Calculated properties

[CAM-B3LYP+SOC] ordered chalcopyrite ZnSnP2: lowest optical phonon at the zone centre (negative if imaginary) = 96.71 cm⁻¹
[DFT (LDA)] tetragonal AgInSnS4 in #82: lowest optical phonon at the zone centre (negative if imaginary) = 56.98 cm⁻¹
[PET-OMAD-S+D3(BJ) (machine-learned potential)] rhombohedral Mg3AlGaSe6 in #160, +3% strain along [1-100], no Poisson relaxation: lowest optical phonon at the zone centre (negative if imaginary) = 18.57 cm⁻¹
[DFT-PBEsol] rhombohedral LaAlO3 in #167, +2.25% shear deformation between [1-100] and [11-20]: lowest optical phonon at the zone centre (negative if imaginary) = 51.75 cm⁻¹, mean electronic relative permittivity = 4.778, long-wavelength refractive index (mean over directions) = 2.186 [observed: unstrained LaAlO3 (R-3c): refractive index 2 (single crystal, at 611 nm); unstrained LaAlO3 (perovskite, R-3c): electronic permittivity 4.51 (single crystal, FTIR reflectivity with factorized TO-LO fit)]
[DFT-PBEsol] orthorhombic MgPd5 in #65, biaxial ε_∥ = +2.4%, (001) plane: lowest optical phonon at the zone centre (negative if imaginary) = 110.3 cm⁻¹
[DFT-HSE06] hexagonal Ti2PtPdGa2 in #187, P = 16 GPa: lowest optical phonon at the zone centre (negative if imaginary) = 52.75 cm⁻¹
[DFT-r2SCAN] rhombohedral Sn4STe3 in #166, -1% [11-20] uniaxial strain: lowest optical phonon at the zone centre (negative if imaginary) = -69.00 cm⁻¹
[DFT-r2SCAN] monoclinic RbKZnSn in #11, biaxial ε_∥ = +2.4%, (001) plane: lowest optical phonon at the zone centre (negative if imaginary) = 41.60 cm⁻¹
[DFT-HSE06] monoclinic Cu2Ga2SeTe3 in #5, biaxial ε_∥ = -2.4%, (001) plane: lowest optical phonon at the zone centre (negative if imaginary) = 56.77 cm⁻¹
[PET-OMAD-S+D3(BJ) (machine-learned potential)] Mg2Hg3Se3Te2 in R3m, +3% biaxial strain in the (0001) plane: lowest optical phonon at the zone centre (negative if imaginary) = 11.35 cm⁻¹
[DFT-r2SCAN] orthorhombic BaSI in #71: lowest optical phonon at the zone centre (negative if imaginary) = 43.06 cm⁻¹, mean electronic relative permittivity = 3.627, long-wavelength refractive index (mean over directions) = 1.905
[Tersoff (force field)] hexagonal ZnO in #186: lowest optical phonon at the zone centre (negative if imaginary) = 34.45 cm⁻¹
[DFT-r2SCAN] tetragonal Ta2Cu in #139: lowest optical phonon at the zone centre (negative if imaginary) = 97.77 cm⁻¹
[MEAM (force field)] fct CoPt, +2.4% strain along [110], no Poisson relaxation: lowest optical phonon at the zone centre (negative if imaginary) = 164.5 cm⁻¹
[DFT-PBEsol] trigonal InGaSb2 in #156: lowest optical phonon at the zone centre (negative if imaginary) = 24.17 cm⁻¹, mean lattice thermal conductivity at 300 K = 8.659 W/(m K), lattice thermal conductivity across the c axis at 300 K = 9.489 W/(m K), mean lattice thermal conductivity at 300 K with a single isotope of each element = 8.728 W/(m K) [observed: Ga0.5In0.5Sb (alloy, F-43m): thermal conductivity 0.053 W/(cm K) (polycrystal, 300 K)]
[optB88-vdW] PtTe in R-3m, +1.6% biaxial strain in the (0001) plane: lowest optical phonon at the zone centre (negative if imaginary) = 82.72 cm⁻¹
[DFT-HSE06] hexagonal Ti6BAs2 in #189: lowest optical phonon at the zone centre (negative if imaginary) = 175.8 cm⁻¹
[PET-OMAD-S (machine-learned potential)] trigonal SrMgAu2Ga2 in #164: lowest optical phonon at the zone centre (negative if imaginary) = 55.24 cm⁻¹
[DFT-r2SCAN] rhombohedral Ge7S5SeTe in #160 (remark: doubtful: it relaxed to a cell whose proportions differ from the given one's by over 8%): lowest optical phonon at the zone centre (negative if imaginary) = 29.45 cm⁻¹
[PET-OMAD-S+D3(BJ) (machine-learned potential)] orthorhombic SrO4Br2 in #68: lowest optical phonon at the zone centre (negative if imaginary) = 62.70 cm⁻¹
[DFT (LDA)] Ag2HgSiSeTe3 in Cm: lowest optical phonon at the zone centre (negative if imaginary) = 22.26 cm⁻¹
[DFT-PBEsol] tetragonal Rh6CuNiAl4 in #139, biaxial ε_∥ = -1.5%, (100) plane: lowest optical phonon at the zone centre (negative if imaginary) = 64.52 cm⁻¹
[DFT-PBEsol] rhombohedral NiHgF6 in #148: lowest optical phonon at the zone centre (negative if imaginary) = 105.7 cm⁻¹
[DFT-PBEsol] hexagonal AuCuGa2O4 in #187: lowest optical phonon at the zone centre (negative if imaginary) = 50.22 cm⁻¹